DFT results

When GaAlSb2 (P-4m2) (temperature: 300) is calculated with Boltzmann equation in r2SCAN+rVV10, the average lattice thermal conductivity at 300 K from the Boltzmann transport equation with r2SCAN is 41.94 W m-1 K-1, the smallest principal value of the lattice thermal conductivity tensor at 300 K from r²SCAN with van der Waals interactions is 38.98 W m-1 K-1, the lattice thermal conductivity anisotropy κ_max/κ_min at 300 K (dispersion-corrected r2SCAN) is 1.11, the mean relative phonon linewidth at 300 K (dispersion-corrected r2SCAN) is 0.4 % and the r2SCAN BTE coherent share of κ_lat at 300 K is 0.08 %.
When Sr2Ti3O8 (Pmmn) (temperature: 300) is calculated with Boltzmann equation in r2SCAN, the average lattice thermal conductivity at 300 K from the Boltzmann transport equation with r2SCAN is 4.50 W m-1 K-1, the lattice thermal conductivity along the least conductive direction at 300 K (BTE, r2SCAN) is 3.32 W m-1 K-1, the κL anisotropy (max/min) at 300 K from the r²SCAN phonon BTE is 1.84, the mean relative phonon linewidth at 300 K (r2SCAN) is 2.9 % and the r2SCAN BTE coherent share of κ_lat at 300 K is 18.56 %.
When AlF3 (phase not stated) is measured, the thermal conductivity is 0.31 W/(m K) (cross-plane, 0.194-0.544 um film on sapphire). When α-AlF3 (R-3c) (temperature: 300, grain: 20) is calculated with Boltzmann equation in r2SCAN, the average lattice thermal conductivity at 300 K from the Boltzmann transport equation with r2SCAN is 20.66 W m-1 K-1, the lattice thermal conductivity along the least conductive direction at 300 K (BTE, r2SCAN) is 18.24 W m-1 K-1, the κL anisotropy (max/min) at 300 K from the r²SCAN phonon BTE is 1.40, the mean relative phonon linewidth at 300 K (BTE, r2SCAN) is 1.04 %, the r2SCAN BTE coherent share of κ_lat at 300 K is 2.57 % and the r²SCAN κl,avg at T = 300 K and grain size d = 20 nm is 11.49 W m-1 K-1.
When Ag2CdSiTe4 (I-4) (temperature: 300) is calculated with Boltzmann equation in r2SCAN+rVV10, the average lattice thermal conductivity at 300 K from the Boltzmann transport equation with r2SCAN is 0.77 W m-1 K-1, the lattice thermal conductivity along the least conductive direction at 300 K (BTE, r2SCAN) is 0.72 W m-1 K-1, the κL anisotropy (max/min) at 300 K from the r²SCAN phonon BTE is 1.10, the mean relative phonon linewidth at 300 K (BTE, r2SCAN) is 5.28 % and the r2SCAN BTE coherent share of κ_lat at 300 K is 13.09 %.
We ran Boltzmann equation in r2SCAN+rVV10 on aluminum arsenite (Pnma) (temperature: 300) and found that its average lattice thermal conductivity at 300 K from the Boltzmann transport equation with r2SCAN is 6.68 W m-1 K-1, its smallest principal value of the lattice thermal conductivity tensor at 300 K from r²SCAN with van der Waals interactions is 6.27 W m-1 K-1, its lattice thermal conductivity anisotropy κ_max/κ_min at 300 K (dispersion-corrected r2SCAN) is 1.11, its mean relative phonon linewidth at 300 K (dispersion-corrected r2SCAN) is 2.5 % and its r2SCAN BTE coherent share of κ_lat at 300 K is 9.31 %.
When Cu2InAlSe4 (I-4) (temperature: 300, grain: 20) is calculated with Boltzmann equation in r2SCAN+rVV10, the average lattice thermal conductivity at 300 K from the Boltzmann transport equation with r2SCAN is 5.40 W m-1 K-1, the lattice thermal conductivity along the least conductive direction at 300 K (BTE, r2SCAN) is 5.38 W m-1 K-1, the κL anisotropy (max/min) at 300 K from the r²SCAN phonon BTE is 1.01, the mean relative phonon linewidth at 300 K (BTE, r2SCAN) is 2.11 %, the r2SCAN BTE coherent share of κ_lat at 300 K is 1.95 % and the r²SCAN+rVV10 κl,avg at T = 300 K and grain size d = 20 nm is 1.244 W m-1 K-1.
We ran Boltzmann equation in r2SCAN+rVV10 on Ag2HgSnTe4 (I-4) (temperature: 300) (remark: without scattering by electrons) and found that its average lattice thermal conductivity at 300 K from the Boltzmann transport equation with r2SCAN is 0.59 W m-1 K-1, its smallest principal value of the lattice thermal conductivity tensor at 300 K from r²SCAN with van der Waals interactions is 0.53 W m-1 K-1 and its lattice thermal conductivity anisotropy κ_max/κ_min at 300 K (dispersion-corrected r2SCAN) is 1.17.
When ordered SnSe0.5S0.5 (P21/c) (temperature: 300) is calculated with Boltzmann equation in r2SCAN+rVV10, the average lattice thermal conductivity at 300 K from the Boltzmann transport equation with r2SCAN is 1.60 W m-1 K-1, the lattice thermal conductivity along the least conductive direction at 300 K (BTE, r2SCAN) is 1.09 W m-1 K-1, the κL anisotropy (max/min) at 300 K from the r²SCAN phonon BTE is 2.18, the mean relative phonon linewidth at 300 K (BTE, r2SCAN) is 2.00 % and the r2SCAN BTE coherent share of κ_lat at 300 K is 8.00 %.
We ran Boltzmann equation in r2SCAN on ordered CdTe0.8S0.2 (I-4) (temperature: 300) and found that its average lattice thermal conductivity at 300 K from the Boltzmann transport equation with r2SCAN is 4.10 W m-1 K-1, its lattice thermal conductivity along the least conductive direction at 300 K (BTE, r2SCAN) is 3.73 W m-1 K-1, its κL anisotropy (max/min) at 300 K from the r²SCAN phonon BTE is 1.15, its mean relative phonon linewidth at 300 K (BTE, r2SCAN) is 2.37 % and its r2SCAN BTE coherent share of κ_lat at 300 K is 2.44 %.
We ran Boltzmann equation in r2SCAN on Ag2CdSiTe2Se2 (P1) (temperature: 300) and found that its average lattice thermal conductivity at 300 K from the Boltzmann transport equation with r2SCAN is 0.53 W m-1 K-1, its r2SCAN phonon thermal conductivity κph in the direction of poorest heat conduction at 300 K is 0.50 W m-1 K-1, its r2SCAN anisotropy ratio (max/min) of the lattice thermal conductivity κL at 300 K is 1.2, its mean relative phonon linewidth at 300 K (r2SCAN) is 6.4 % and its r2SCAN BTE coherent share of κ_lat at 300 K is 20.13 %.
In the lab, Cd2ZnSe3 (alloy, P63mc) shows a thermal conductivity of 2.449 W/(m K) (295 K, photopyroelectric diffusivity and effusivity). We ran Boltzmann equation in r2SCAN+rVV10 on Cd2ZnSe3 (Cmc21) (temperature: 300) and found that its average lattice thermal conductivity at 300 K from the Boltzmann transport equation with r2SCAN is 4.49 W m-1 K-1, its lattice thermal conductivity along the least conductive direction at 300 K (BTE, r2SCAN) is 4.30 W m-1 K-1, its κL anisotropy (max/min) at 300 K from the r²SCAN phonon BTE is 1.08, its mean relative phonon linewidth at 300 K (BTE, r2SCAN) is 2.30 % and its r2SCAN BTE coherent share of κ_lat at 300 K is 2.50 %.
When aluminum tetraoxycarbide (Cmc21) (temperature: 300, grain: 55) is calculated with Boltzmann equation in r2SCAN, the average lattice thermal conductivity at 300 K from the Boltzmann transport equation with r2SCAN is 47.72 W m-1 K-1, the lattice thermal conductivity along the least conductive direction at 300 K (BTE, r2SCAN) is 37.08 W m-1 K-1, the κL anisotropy (max/min) at 300 K from the r²SCAN phonon BTE is 1.61, the mean relative phonon linewidth at 300 K (BTE, r2SCAN) is 0.39 %, the r2SCAN BTE coherent share of κ_lat at 300 K is 0.55 % and the direction-averaged κL (r2SCAN, phonon BTE, 300 K, grain size 55 nm) is 13.95 W m-1 K-1.
When La2SnTe (I41/amd) (temperature: 300) is calculated with Boltzmann equation in r2SCAN (remark: without scattering by electrons; metallic, and in good metals electrons carry most of the heat; the lattice part leaves out scattering by electrons, so may be too high), the average lattice thermal conductivity at 300 K from the Boltzmann transport equation with r2SCAN is 17.74 W m-1 K-1, the lattice thermal conductivity along the least conductive direction at 300 K (BTE, r2SCAN) is 14.30 W m-1 K-1 and the κL anisotropy (max/min) at 300 K from the r²SCAN phonon BTE is 1.36.
When chromium vanadate-III (temperature: 300) is calculated with Boltzmann equation in r2SCAN (remark: without scattering by spins), the average lattice thermal conductivity at 300 K from the Boltzmann transport equation with r2SCAN is 27.62 W m-1 K-1, the r2SCAN phonon thermal conductivity κph in the direction of poorest heat conduction at 300 K is 26.09 W m-1 K-1 and the r2SCAN anisotropy ratio (max/min) of the lattice thermal conductivity κL at 300 K is 1.1.
We ran Boltzmann equation in r2SCAN+rVV10 on MgCdSe2 (Pna21) (temperature: 300) and found that its average lattice thermal conductivity at 300 K from the Boltzmann transport equation with r2SCAN is 4.28 W m-1 K-1, its lattice thermal conductivity along the least conductive direction at 300 K (BTE, r2SCAN) is 3.96 W m-1 K-1, its κL anisotropy (max/min) at 300 K from the r²SCAN phonon BTE is 1.21 and its mean relative phonon linewidth at 300 K (dispersion-corrected r2SCAN) is 1.2 %.
When BaSr2AlO4F (I4/mcm) is calculated with Boltzmann equation in r2SCAN, the average lattice thermal conductivity at 300 K from the Boltzmann transport equation with r2SCAN is 3.45 W m-1 K-1, the lattice thermal conductivity along the least conductive direction at 300 K (BTE, r2SCAN) is 3.42 W m-1 K-1, the κL anisotropy (max/min) at 300 K from the r²SCAN phonon BTE is 1.03, the mean relative phonon linewidth at 300 K (BTE, r2SCAN) is 2.11 % and the r2SCAN BTE coherent share of κ_lat at 300 K is 9.39 %.
We ran Boltzmann equation in r2SCAN on ScSnH (Pnma) (temperature: 300) (remark: without scattering by electrons; metallic, and in good metals electrons carry most of the heat; the lattice part leaves out scattering by electrons, so may be too high) and found that its average lattice thermal conductivity at 300 K from the Boltzmann transport equation with r2SCAN is 2.08 W m-1 K-1, its r2SCAN phonon thermal conductivity κph in the direction of poorest heat conduction at 300 K is 1.42 W m-1 K-1 and its r2SCAN anisotropy ratio (max/min) of the lattice thermal conductivity κL at 300 K is 1.96.
When Mg3ZnSe4 (Pmn21) (temperature: 300) is calculated with Boltzmann equation in r2SCAN+rVV10, the average lattice thermal conductivity at 300 K from the Boltzmann transport equation with r2SCAN is 11.69 W m-1 K-1, the lattice thermal conductivity along the least conductive direction at 300 K (BTE, r2SCAN) is 11.48 W m-1 K-1, the κL anisotropy (max/min) at 300 K from the r²SCAN phonon BTE is 1.04, the mean relative phonon linewidth at 300 K (dispersion-corrected r2SCAN) is 0.8 % and the r2SCAN BTE coherent share of κ_lat at 300 K is 1.13 %.
When BeAl2SiN4 (Pmn21) (temperature: 300) is calculated with Boltzmann equation in r2SCAN, the average lattice thermal conductivity at 300 K from the Boltzmann transport equation with r2SCAN is 91.37 W m-1 K-1, the r2SCAN phonon thermal conductivity κph in the direction of poorest heat conduction at 300 K is 80.8 W m-1 K-1, the κL anisotropy (max/min) at 300 K from the r²SCAN phonon BTE is 1.21, the mean relative phonon linewidth at 300 K (BTE, r2SCAN) is 0.27 % and the r2SCAN BTE coherent share of κ_lat at 300 K is 0.24 %.
When Zn4Se3S (I-42m) (temperature: 300) is calculated with Boltzmann equation in r2SCAN+rVV10, the average lattice thermal conductivity at 300 K from the Boltzmann transport equation with r2SCAN is 17.09 W m-1 K-1, the lattice thermal conductivity along the least conductive direction at 300 K (BTE, r2SCAN) is 16.86 W m-1 K-1, the κL anisotropy (max/min) at 300 K from the r²SCAN phonon BTE is 1.04, the mean relative phonon linewidth at 300 K (BTE, r2SCAN) is 1.30 % and the r2SCAN BTE coherent share of κ_lat at 300 K is 1.00 %.
We ran Boltzmann equation in r2SCAN on Ag2BeSnS4 (I-4) (temperature: 300, grain: 20) and found that its average lattice thermal conductivity at 300 K from the Boltzmann transport equation with r2SCAN is 0.96 W m-1 K-1, its lattice thermal conductivity along the least conductive direction at 300 K (BTE, r2SCAN) is 0.77 W m-1 K-1, its κL anisotropy (max/min) at 300 K from the r²SCAN phonon BTE is 1.38, its mean relative phonon linewidth at 300 K (BTE, r2SCAN) is 3.27 %, its r2SCAN BTE coherent share of κ_lat at 300 K is 11.35 % and its r²SCAN κl,avg at T = 300 K and grain size d = 20 nm is 0.555 W m-1 K-1.
When Cu4HfSe4 (P-43m) (temperature: 300) is calculated with Boltzmann equation in r2SCAN, the average lattice thermal conductivity at 300 K from the Boltzmann transport equation with r2SCAN is 2.40 W m-1 K-1, the lattice thermal conductivity along the least conductive direction at 300 K (BTE, r2SCAN) is 2.40 W m-1 K-1, the κL anisotropy (max/min) at 300 K from the r²SCAN phonon BTE is 1.00, the mean relative phonon linewidth at 300 K (BTE, r2SCAN) is 4.27 % and the r2SCAN BTE coherent share of κ_lat at 300 K is 4.67 %.
We ran Boltzmann equation in r2SCAN on ZnAlSbTe (Pmn21) (temperature: 300, grain: 20) and found that its average lattice thermal conductivity at 300 K from the Boltzmann transport equation with r2SCAN is 14.29 W m-1 K-1, its lattice thermal conductivity along the least conductive direction at 300 K (BTE, r2SCAN) is 13.72 W m-1 K-1, its κL anisotropy (max/min) at 300 K from the r²SCAN phonon BTE is 1.09, its mean relative phonon linewidth at 300 K (BTE, r2SCAN) is 0.74 %, its r2SCAN BTE coherent share of κ_lat at 300 K is 0.31 % and its r²SCAN κl,avg at T = 300 K and grain size d = 20 nm is 2.62 W m-1 K-1.
We ran Boltzmann equation in r2SCAN+rVV10 on LiLaCl4 (I41/a) (temperature: 300) and found that its average lattice thermal conductivity at 300 K from the Boltzmann transport equation with r2SCAN is 1.49 W m-1 K-1, its smallest principal value of the lattice thermal conductivity tensor at 300 K from r²SCAN with van der Waals interactions is 1.37 W m-1 K-1, its lattice thermal conductivity anisotropy κ_max/κ_min at 300 K (dispersion-corrected r2SCAN) is 1.26, its mean relative phonon linewidth at 300 K (dispersion-corrected r2SCAN) is 3.9 % and its r2SCAN BTE coherent share of κ_lat at 300 K is 15.00 %.